[BKS (force field)] O2Si [P6222, No. 180], +0.5% strain applied along the [0001] axis: cell volume per atom = 14 Å^3/atom [expt.: unstrained O2Si (P6222): volume 13.23 Å³/atom (diffraction)]
[PBE+D3(BJ)] NbAsBr [P3m1]: cell volume per atom = 21 Å^3/atom
[PBEsol] Sr2TiMnO6 [P4/mmm]: cell volume per atom = 11 Å^3/atom
[r²SCAN] MoNRu [I-4m2, No. 119], at 4 GPa: cell volume per atom = 12 Å^3/atom